Simulation summary

As measured, BaSi2 (P-3m1) has a volume of 25.20 Å³/atom (diffraction). r2SCAN predicts that BaSi2 (P4_332, No. 212) has an atomic volume of 25.5 Å³/atom. vdW-DF-cx gives Ba2CdSeO6 (Fm-3m, No. 225) a polycrystalline longitudinal elastic wave velocity vl of 5.578 km s⁻¹, a vt (polycrystal) of 3.236 km s⁻¹ and a θD^el of 443.6 K.